| compound | symmetry | case | method | c13 [GPa] | c33 [GPa] | c44 [GPa] | polycrystalline Poisson's ratio ν (Hill average) | longitudinal wave speed c_L in a polycrystal [km/s] | transverse wave speed c_T in a polycrystalline solid [km/s] | experiment |
|---|---|---|---|---|---|---|---|---|---|---|
| magnesium cadmium telluride (MgCd₂Te₃) | P3m1, no. 156 | - | PBEsol | 27.16 | 63.51 | 11.44 | 0.350 | 3.340 | 1.604 | - |
| alpha-hafnium | - | at p = 4.5 GPa | PBEsol | 86.02 | 229.3 | 50.60 | 0.306 | 3.808 | 2.013 | Hf (P63/mmc) at ambient pressure: C33 = 196.9 GPa (single crystal, 298 K), C44 = 55.7 GPa (single crystal, 300 K), Poisson's ratio = 0.28 (Voigt-Reuss-Hill average from elastic constants); Hf (hcp, P63/mmc) at ambient pressure: C13 = 66.1 GPa (single crystal, 298 K, contains 4.1 mass% Zr), longitudinal speed of sound = 3671 m/s (293 K), transverse speed of sound = 2000 m/s |
| germanium carbide | R3̄m, no. 166 | - | PBEsol | 35.98 | 420.9 | 98.09 | 0.179 | 7.716 | 4.826 | - |
| wurtzite zinc sulfide | - | - | PBEsol | 46.91 | 148.2 | 28.36 | 0.312 | 5.428 | 2.836 | C13 = 50.9 GPa, C33 = 140 GPa (single crystal, ultrasonic), C44 = 28.6 GPa, Poisson's ratio = 0.31 (single crystal); ZnS (sphalerite, F-43m): longitudinal speed of sound = 5.31 km/s, transverse speed of sound = 2.56 km/s |